Crystal, Space group, System, experiment, Functional, Remark, Result
HfZr₂VN₄, Pmmm, -, -, PBEsol+SOC, doubtful, net magnetic moment μ 0.00 Bohr magnetons per atom
MgZnO₂, I4₁/amd, -1.5% biaxial strain in the (001) plane, Mg0.5Zn0.5O (alloy): band gap = 4.5 eV (film), GW (G0W0@r²SCAN), -, theoretical energy gap 4.12 eV
BaCuAs₂, Cmcm, on the lattice of BaPdAs2, -, SevenNet-l3i5 (machine-learned potential), -, minimum optical phonon frequency ω_min at the Γ point (imaginary modes negative) -35.09 1/cm
tetragonal SrTiO3, I4/mcm, -1% uniaxial strain along [100], "SrTiO3 (perovskite, I4/mcm): band gap = 3.25 eV (single crystal, 8 K, time-gated photoluminescence)", PBEsol0, -, theoretical energy gap 4.08 eV
Pb3SnS4, R-3m, at 8 GPa, -, PBEsol0+SOC, -, atomic volume 22.4 A^3/atom
LiHg₂BSe₄, I-4, +3% biaxial strain in the (001) plane, -, r2SCAN meta-GGA, doubtful, static dielectric constant ε0 19.8
Mn₂SnS₄, Cmmm, +0.75% shear strain between [010] and [100], -, AM05, -, maximum atom-resolved spin moment 4.182 Bohr magnetons
Lu₂BiTe, R-3m, -, -, HSE06 hybrid DFT, -, average DOS within approximately ±0.2 eV of the Fermi level 0.357 states/eV per atom; Fermi velocity averaged over the Fermi surface 6.997 10⁵ m/s
CaHfPt₂, P4/mmm, -, -, DFT (PBEsol), -, theoretical energy gap 0.00 eV
Ba₂SeTe, P4/mmm, -, -, LAK, -, atomic volume 41.9 A^3/atom
SrRh₂B₂N, I4/mmm, -, -, HSE06 hybrid DFT, -, formation energy per atom -0.86 eV per atom
Y₃Pt₂CuAl₃, P-62m, -, -, DFT-LDA, -, theoretical energy gap 0.00 eV